Simulation summary

| crystal | symmetry | case | functional | result | observed |
|---|---|---|---|---|---|
| Bi16HgZr15O56 | P1 | - | DFT-r2SCAN | heat of formation -2.5 eV/atom | - |
| silver aluminum ditelluride | I-42d | - | DFT-HSE06 | calculated smallest valence-to-conduction band separation at the same k-point 2.12 eV; calculated band gap with SOC 1.91 eV | band gap = 2.35 eV (chalcopyrite), band gap = 2.35 eV |
| Mn3Al4 | Immm | - | r2SCAN, from the Fermi surface | average Drude plasma frequency 3.12 eV | - |
| monocalcium silicate | C2/c | - | DFT-HSE06 | calculated smallest valence-to-conduction band separation at the same k-point 6.59 eV | - |
| PbTh2O5 | P4/nmm | - | DFT-HSE06 | calculated smallest valence-to-conduction band separation at the same k-point 3.70 eV; calculated band gap with SOC 3.25 eV; crystal density 9.48 g cm⁻³; E_compound − E_competing phases 14 meV per atom | - |
| Y2BiO | P4/nmm | (0 0 1) face | DFT-r2SCAN | specific surface energy 0.7 J m⁻² | - |
| PtGaSi | F-43m | - | DFT-r2SCAN | elastic shear modulus 22 GPa; elastic modulus 62 GPa | - |
| RbZr2N3 | P6_3/mmc | without spin polarization | DFT-r2SCAN | heat of formation -1.5 eV/atom | - |
| boron nitride | Fmm2 | - | DFT-HSE06 | calculated E_gap 4.7 eV | BN (phase not stated): band gap = 5.9 eV (298 K) |
| Y2Ni4Ga3 | Cmce | - | DFT-r2SCAN | heat of formation -0.5 eV/atom | - |
| ScGeS | P4/nmm | - | DFT-r2SCAN | elastic shear modulus 56 GPa; elastic modulus 140 GPa | - |
| MnNi3 | I4/mmm | - | DFT-r2SCAN | cell volume per atom 11 Å3/atom | MnNi3 (Pm-3m): volume = 11.60 Å³/atom (diffraction) |
| Cu6GaGe | P-6m2 | (20-21) surface | DFT-r2SCAN | specific surface energy 1.3 J m⁻² | - |
| AgCuSe | C2/m | - | DFT-r2SCAN | crystal density 7.03 g cm⁻³; E_compound − E_competing phases 49 meV per atom; atomisation energy per atom 3.20 eV/atom | AgCuSe (eucairite): density = 7.7 g/cm³ |
| cerium(III) nitride | Fm-3m | without spin polarization | DFT-r2SCAN | B0 161 GPa | CeN (Fm-3m): bulk modulus = 156 GPa (with its pressure derivative fixed at 4, at room temperature, by x-ray diffraction under pressure, on a powder) |
| Ba3SbBO3 | P63/mmc | - | an estimate of Ce³⁺'s light (r2SCAN+U ΔSCF and a learned potential's force constants, scaled to measurement) | estimated Eem (Ce³⁺, 5d→4f) 2.46 eV | - |
| CuTcO4 | P3_121 | - | r2SCAN+U | B0 8 GPa | - |
| Lu3GeNb3WO16 | P1 | - | DFT-r2SCAN | r2SCAN electronic dielectric constant 5.19 | - |
| Bi2MnO4 | P4_2/mbc | - | r2SCAN+rVV10 | crystal density 7.80 g cm⁻³; E_compound − E_competing phases 99 meV per atom; atomisation energy per atom 4.34 eV/atom | - |
| Ti2Cd2B3 | P-3m1 | - | r2SCAN+rVV10 | elastic shear modulus 94 GPa; elastic modulus 232 GPa | - |
| MgScHf2N4 | Pmma | - | DFT-r2SCAN | B0 232 GPa | - |
| LiCuP2O6 | C2/c | - | DFT-r2SCAN | heat of formation -2.1 eV/atom | - |
| LiMg4CrF12 | P2_12_12 | - | DFT-r2SCAN | heat of formation -3.6 eV/atom | - |
| Li4Al2SbTe2I3 | P-4m2 | - | DFT-HSE06 | calculated smallest valence-to-conduction band separation at the same k-point 2.20 eV | - |